DFT results

crystal  space group  functional  result  experimental value
Lu₂Co₃CuB₄  P-4m2  r2SCAN  net magnetization 0.00 μB per atom  -
anti-rutile Ti₂N  -  r2SCAN  formation enthalpy -1.46 eV atom⁻¹  formation enthalpy = -397.4 kJ/mol, or -1.373 eV/atom (handbook value quoted as experimental)